## LaPd4Ge2 in P42/mnm, substitutional Sn impurity at the Ge site, 1 in 8
HSE06 hybrid DFT results
electronic DOS in a window of about ±0.4 eV centered on the Fermi energy: 0.425 states/eV per atom

## Ta7Mo in P-1, neutral Mo-on-Ta antisite (next to 8 Ta), 32-atom cell
r2SCAN meta-GGA results
electronic DOS in a window of about ±0.4 eV centered on the Fermi energy: 1.126 states/eV per atom

## LaRh4Sn6 in I-42m
r²SCAN+SOC results
electronic DOS in a window of about ±0.4 eV centered on the Fermi energy: 0.401 states/eV per atom

## Ca2IrPd3Ga4 in C222, substitutional Sn impurity at the Ga site (site 1 of 3), 1 in 12
HSEsol results
electronic DOS in a window of about ±0.4 eV centered on the Fermi energy: 0.338 states/eV per atom

## Zr4C2TeSe in P-6m2, substitutional Sn impurity at the Zr site (site 1 of 2), 1 in 16
GGA-PBEsol results
electronic DOS in a window of about ±0.4 eV centered on the Fermi energy: 0.302 states/eV per atom

## NbAu2Ag in Cm, neutral Nb vacancy, 36-atom cell
r²SCAN+SOC results
electronic DOS in a window of about ±0.4 eV centered on the Fermi energy: 0.533 states/eV per atom

## Ti3Cu3O in Fd-3m
HSE06 hybrid DFT results
electronic DOS in a window of about ±0.4 eV centered on the Fermi energy: 0.608 states/eV per atom

## MgYSc4 in P4/mmm
r²SCAN+SOC results
electronic DOS in a window of about ±0.4 eV centered on the Fermi energy: 1.512 states/eV per atom

## Ti3Ir2NiAl3 in P-62m, substitutional Sn impurity at the Al site, 1 in 9
optB88-vdW results
electronic DOS in a window of about ±0.4 eV centered on the Fermi energy: 0.460 states/eV per atom

## SrInAlGe2 in P3m1
rev-vdW-DF2 results
electronic DOS in a window of about ±0.4 eV centered on the Fermi energy: 0.143 states/eV per atom

## Mg3Y2CuAu in Amm2
HSE06 hybrid DFT results
electronic DOS in a window of about ±0.4 eV centered on the Fermi energy: 0.471 states/eV per atom
ΔH_mix relative to Mg3Y2Cu2 (Cmmm) and Mg3Y2Au2 (Cmmm): -8.229 meV atom⁻¹

## IrAgCu6 in P4/mmm
DFT-LDA results
electronic DOS in a window of about ±0.4 eV centered on the Fermi energy: 0.595 states/eV per atom

## Ag2ZnAsS4 in I-4, Se substituting for As, 1 in 4
r2SCAN meta-GGA results
remark: doubtful: the cells may differ in a second way, such as a distortion that only some of them made, so their differences needn't come from the stated change
electronic DOS in a window of about ±0.4 eV centered on the Fermi energy: 0.179 states/eV per atom

## LaAuZnAs2 in P3m1, substitutional In impurity at the Zn site, 1 in 9
HSE06 hybrid DFT results
remark: doubtful
electronic DOS in a window of about ±0.4 eV centered on the Fermi energy: 0.158 states/eV per atom

## Ta2WMo5N8 in P3m1
AM05 results
electronic DOS in a window of about ±0.4 eV centered on the Fermi energy: 0.362 states/eV per atom

## Nb6InS8 in P3, neutral S self-interstitial, 30-atom cell
HISS results
remark: doubtful: the average over energy may be far from the value at the Fermi level itself, and can even change the other way
electronic DOS in a window of about ±0.4 eV centered on the Fermi energy: 0.089 states/eV per atom

## ordered Hf0.2Ti0.8Te2 in P-3m1, substitutional S impurity at the Te site (site 5 of 5), 1 in 30
HISS results
electronic DOS in a window of about ±0.4 eV centered on the Fermi energy: 0.252 states/eV per atom

## Pd13Tl9 in P-3m1, neutral Pd vacancy (site 1 of 4), 44-atom cell
HSE06 hybrid DFT results
electronic DOS in a window of about ±0.4 eV centered on the Fermi energy: 0.294 states/eV per atom

## PdAl2 in Fm-3m, substitutional Ca impurity at the Pd site, 12.5% Ca
rSCAN results
electronic DOS in a window of about ±0.4 eV centered on the Fermi energy: 0.319 states/eV per atom

## W3ReSe7Te in Pm, substitutional P impurity at the Se site (site 1 of 7), 7.14% P
r²SCAN+SOC results
electronic DOS in a window of about ±0.4 eV centered on the Fermi energy: 0.184 states/eV per atom

## L21 Co2FeAl
MS-PBEl results
electronic DOS in a window of about ±0.4 eV centered on the Fermi energy: 0.267 states/eV per atom
electron spin polarization in an energy window around EF: 54.65 %
maximum local spin moment: 2.799 Bohr magnetons
experiment: CoFe0.5Al0.5 (Pm-3m): ordered moment = 2.68 μB (film, 10 nm, for Fe, 300 K, XMCD sum rules)

## Sr3Pd in Cmcm, substitutional Ca impurity at the Sr site (14-fold site), 1 in 18
HSE06 hybrid DFT results
electronic DOS in a window of about ±0.4 eV centered on the Fermi energy: 0.603 states/eV per atom

## Mg4La2AuAg in Amm2
r²SCAN+SOC results
electronic DOS in a window of about ±0.4 eV centered on the Fermi energy: 0.594 states/eV per atom

## HfPtPd2 in Cmcm, neutral Pt-on-Hf antisite defect, 32-atom cell
GGA-PBEsol results
electronic DOS in a window of about ±0.4 eV centered on the Fermi energy: 0.429 states/eV per atom